Nd2O2Se (P-3m1): theory against experiment

Volume
- lab: 19.12 Å³/atom (diffraction)
- calculated, PET-OMat-S+D3(BJ) (machine-learned potential): 19.27 Å³/atom
- calculated, PBE: 19.33 Å³/atom
- calculated, MACE-MPA-0 (machine-learned potential): 19.64 Å³/atom
- calculated, r2SCAN+D3(BJ): 19.03 Å³/atom
- calculated, HSE06+D3: 18.82 Å³/atom
- calculated, PBEsol: 18.41 Å³/atom
- calculated, optB86b-vdW: 19.4 Å³/atom
- calculated, PET-OMat-S (machine-learned potential): 19.75 Å³/atom
- calculated, r2SCAN: 19.57 Å³/atom

Lattice constant a
- lab: 3.975 Å (diffraction)
- calculated, PBEsol: 3.919 Å
- calculated, PBE: 3.993 Å

Lattice constant c
- lab: 6.985 Å (hexagonal La2O3 type)
- calculated, PBEsol: 6.921 Å
- calculated, PBE: 6.999 Å